Calculated properties

Task: estimate the HSEsol result for Zr3TiS8 (space group R-3m, No. 166).
Answer: calculated energy gap 0.6 eV

Q: What does GGA-PBE give for the (010) surface of HfTiO4 (space group P21/m) (5.8 Å film)?
A: The calculated energy gap is 4.2 eV.
Experiment gives HfTiO4 (orthorhombic, Pbcn) an optical gap of 3.42 eV (film, as deposited, indirect allowed transition, XPS Hf:Ti 0.48:0.52, optical absorption).

Q: What does GGA-PBE give for the B1 NaBr(001) surface (11.9 Å film)?
A: The calculated energy gap is 4.3 eV.
Experimentally, bulk NaBr (Fm-3m) has a band gap of 7.1 eV.

Q: What does GGA-PBEsol give for the BiSb(001) surface (space group P2/m, No. 10) (6.4 Å film) (remark: doubtful: the gap is so narrow that the bands may be crossed or inverted)?
A: The calculated energy gap is 0.1 eV.

Q: What does GGA-PBE give for InAlNAs (space group P3m1, No. 156)?
A: The calculated energy gap is 0.0 eV.

Task: estimate the WC result for a (11-20)-oriented film of BiCsF6 (about 8 Å thick, with Br for the outermost F).
Answer: calculated energy gap 1.3 eV

Q: What does GGA-PBE give for Mg (space group Cmcm, No. 63)?
A: The calculated energy gap is 0.0 eV.
Measurements on Mg (phase not stated) find a band gap of 0 eV (a metal, no gap).

Q: What does PBE0@PBE give for α-MoO3 (space group Pnma)?
A: The calculated energy gap is 4.0 eV.
As measured, it has a band gap of 2.9 eV (direct).

Task: estimate the PBE+D3(BJ) result for a 2D sheet of 24H-CdI2 (4 layers).
Answer: calculated energy gap 2.3 eV
Measurements on bulk CdI2 (phase not stated) find a band gap of 3.5 eV.

Task: estimate the GGA-PBEsol result for V2NbAs (space group Ama2, No. 40).
Answer: calculated energy gap 0.0 eV

Task: estimate the GGA-PBEsol result for Ru3Al2Sc (space group P-3m1, No. 164).
Answer: calculated energy gap 0.0 eV

Task: estimate the r2SCAN0 result for ScYSi2O7 (space group C2).
Answer: calculated energy gap 7.9 eV